Simulation summary

Experimentally, unstrained Nb (Im-3m) has a plasma energy of 7.21 eV (from infrared Drude fit, optical) and a product of resistivity and mean free path of 3.72 10⁻¹⁶ Ω m² (the material constant of Mayadas et al.). Within r2SCAN, niobium (Nb) (space group Im3̄m, No. 229) (uniaxial ε_[110] = -3%, ε_⊥ = 0) is found to have a DOS within ~0.2 eV of E_F of 1.402 states/eV per atom, an average v_F of 5.987 10⁵ m/s, a ħω_p (directional average) of 9.572 eV, a ρ_0λ averaged over transport directions of 3.830 10⁻¹⁶ Ω m², a total energy per atom referenced to zero strain of 11.34 meV per atom and a stress along the uniaxial loading direction (positive for tension) of -6.817 GPa.
Within PBEsol, CoTe (space group P63/mmc) (on the lattice of RhTe) is found to have a DOS within ~0.2 eV of E_F of 1.118 states/eV per atom, an average v_F of 2.987 10⁵ m/s and a ρ_0λ averaged over transport directions of 10.51 10⁻¹⁶ Ω m².
Within r2SCAN, CrB-type scandium monosilicide (space group Cmcm, No. 63) is found to have a DOS within ~0.2 eV of E_F of 0.482 states/eV per atom, an average v_F of 4.627 10⁵ m/s, a ħω_p (directional average) of 4.006 eV and a ρ_0λ averaged over transport directions of 15.08 10⁻¹⁶ Ω m².
B2 MgLu (space group Pm3̄m, No. 221) was studied in optB88-vdW, where its DOS within ~0.2 eV of E_F equals 1.175 states/eV per atom and its average v_F equals 3.511 10⁵ m/s.
beta-lithium aluminide (pressurized to 15 GPa) was studied in r2SCAN (remark: doubtful), where its DOS within ~0.2 eV of E_F equals 0.121 states/eV per atom.
Within PBE, In₃N₂As (space group P3m1, No. 156) is found to have a DOS within ~0.2 eV of E_F of 0.166 states/eV per atom.
Within PBE, SnGe (space group F-43m) (-1.6% biaxial strain in the (001) plane) is found to have a DOS within ~0.2 eV of E_F of 0.051 states/eV per atom, a total energy per atom referenced to zero strain of 3.851 meV per atom and a mean in-plane normal stress in the tension-positive convention of -1.311 GPa.
Within SCAN, Pb2ZnSe2Te (space group I4/mmm) is found to have a DOS within ~0.2 eV of E_F of 0.092 states/eV per atom.
Within r2SCAN+rVV10, titanium monosulfide (TiS) (space group P6̄m2, No. 187) (remark: doubtful) is found to have a DOS within ~0.2 eV of E_F of 0.161 states/eV per atom.
Within PBEsol, Al₂PAs (space group R3̄m, No. 166) is found to have a DOS within ~0.2 eV of E_F of 0.312 states/eV per atom, an average v_F of 7.204 10⁵ m/s, a Voigt–Reuss–Hill shear modulus of 49.07 GPa, a VRH Young's modulus of 126.2 GPa, a c11 of 161.3 GPa and a c12 of 63.83 GPa.
Measurements on NiAl (Pm-3m) find a shear modulus of 70 GPa (single crystal, aggregate average of measured single-crystal constants), a Young's modulus of 188 GPa (B2, polycrystal, 298 K, stoichiometric), a C11 of 211.5 GPa (B2) and a C12 of 135.4 GPa (single crystal). B2 nickel monoaluminide was studied in PBEsol, where its DOS within ~0.2 eV of E_F equals 0.409 states/eV per atom, its average v_F equals 7.424 10⁵ m/s, its Voigt–Reuss–Hill shear modulus equals 78.11 GPa, its VRH Young's modulus equals 203.8 GPa, its c11 equals 222.6 GPa and its c12 equals 149.4 GPa.
alpha-zirconium (space group P6₃/mmc, No. 194) was studied in r2SCAN, where its DOS within ~0.2 eV of E_F equals 0.839 states/eV per atom, its average v_F equals 3.435 10⁵ m/s, its ħω_p (directional average) equals 4.041 eV, its free-carrier plasma energy in the ab plane equals 3.920 eV, its unscreened plasma frequency along c equals 4.274 eV and its ρ_0λ averaged over transport directions equals 14.61 10⁻¹⁶ Ω m².
germanium-I (under biaxial strain of +0.75% in the (001) plane) was studied in LAK (remark: doubtful), where its DOS within ~0.2 eV of E_F equals 0.003 states/eV per atom.
Within PBE, Ti₂CAl MAX phase is found to have a DOS within ~0.2 eV of E_F of 0.342 states/eV per atom.
palladium copper antimonide (Pd₂CuSb) (space group P3m1, No. 156) was studied in optB88-vdW, where its DOS within ~0.2 eV of E_F equals 0.443 states/eV per atom and its average v_F equals 5.095 10⁵ m/s.
platinum silicide (Pt₂Si₃) (space group P3̄m1, No. 164) was studied in PBEsol, where its DOS within ~0.2 eV of E_F equals 0.432 states/eV per atom.
Heusler AlRu₂Nb was studied in LDA, where its DOS within ~0.2 eV of E_F equals 0.087 states/eV per atom.
lutetium nitride (LuN₂) (space group Fm3̄m, No. 225) was studied in r2SCAN+SOC, where its DOS within ~0.2 eV of E_F equals 1.215 states/eV per atom, its average v_F equals 3.473 10⁵ m/s, its ħω_p (directional average) equals 6.808 eV and its ρ_0λ averaged over transport directions equals 5.101 10⁻¹⁶ Ω m².
Measurements on unstrained Ta (Im-3m) find a plasma energy of 6.2 eV and a plasma energy of 7.2 eV (295 K, Drude fit). Within r2SCAN, Ta (space group Im-3m) (+2% biaxial strain in the (001) plane) is found to have a DOS within ~0.2 eV of E_F of 1.290 states/eV per atom, an average v_F of 5.953 10⁵ m/s, a ħω_p (directional average) of 8.624 eV, a free-carrier plasma energy in the ab plane of 8.430 eV, an unscreened plasma frequency along c of 8.999 eV and a ρ_0λ averaged over transport directions of 4.436 10⁻¹⁶ Ω m².
ruthenium aluminide (RuAl) (space group P6̄m2, No. 187) (at the lattice parameters of RuCu) was studied in PBE+SOC, where its DOS within ~0.2 eV of E_F equals 0.721 states/eV per atom and its average v_F equals 5.400 10⁵ m/s.
fluorite-type Sn₂Pt (space group Fm3̄m, No. 225) (under uniaxial strain of +1.5% in the [111] direction) was studied in PBE, where its DOS within ~0.2 eV of E_F equals 0.345 states/eV per atom and its average v_F equals 8.828 10⁵ m/s.
rock salt hafnium carbide (space group Fm3̄m, No. 225) (pressurized to 4 GPa) was studied in PBEsol, where its DOS within ~0.2 eV of E_F equals 0.144 states/eV per atom, its ħω_p (directional average) equals 3.546 eV and its ρ_0λ averaged over transport directions equals 27.05 10⁻¹⁶ Ω m².
NbMo₂Pt intermetallic (space group P4₂/mmc, No. 131) was studied in PBEsol, where its DOS within ~0.2 eV of E_F equals 1.196 states/eV per atom, its Voigt–Reuss–Hill shear modulus equals 96.17 GPa, its VRH Young's modulus equals 257.4 GPa, its c11 equals 498.6 GPa, its c12 equals 157.6 GPa and its c13 equals 152.0 GPa.
zirconium titanium nitride (ZrTiN₂) (space group R3̄m, No. 166) was studied in vdW-DF2, where its DOS within ~0.2 eV of E_F equals 0.408 states/eV per atom and its average v_F equals 6.421 10⁵ m/s.